## cubic SrSnO3 in Pm-3m
PBE results
calculated VBM–CBM gap: 1.10 eV
lab value: SrSnO3 (orthorhombic perovskite, Pnma): band gap 4.27 eV (indirect)

## Ge₃Si in R3m, strained +1.2% in shear between [0001] and [11-20]
PBEsol results
calculated VBM–CBM gap: 0.26 eV

## PAsO₄ in Cmcm
HSEsol results
calculated VBM–CBM gap: 2.34 eV

## SiGe3C4 in P-43m, +3% biaxial strain in the (111) plane, other dimensions held
HSE06@PBE results
calculated VBM–CBM gap: 2.35 eV

## K₂ReF₄Cl₂ in P4/mmm, at 3 gigapascals
PBE results
calculated VBM–CBM gap: 0.00 eV

## In3NAs2 in Imm2, +3% biaxial strain in the (001) plane
PW91 results
calculated VBM–CBM gap: 0.00 eV

## Hf₂Ta₃V₂C₇ in R3m
PBE results
calculated VBM–CBM gap: 0.00 eV

## antifluorite Na₂Te, +1.6% uniaxial deformation along [111]
GW (G0W0 from PBE) results
calculated VBM–CBM gap: 3.31 eV

## MgZnO₂ in Pmn2₁
HSE06 results
calculated VBM–CBM gap: 3.57 eV
lab value: Mg0.5Zn0.5O (alloy): band gap 4.5 eV (film, metastable solid solution)

## Na₂H₂OS in Pm
HSE06@PBE results
calculated VBM–CBM gap: 4.26 eV

## GaAlO₃ in R-3, -0.75% isotropic strain within the (0001) plane
HSE06@PBE results
calculated VBM–CBM gap: 5.61 eV
lab value: GaAlO3 (alloy, R-3c): band gap 6.45 eV (film, XPS energy-loss onset)

## Mo2CoNiSi8 in P2/m, at 4 GPa
LDA results
calculated VBM–CBM gap: 0.00 eV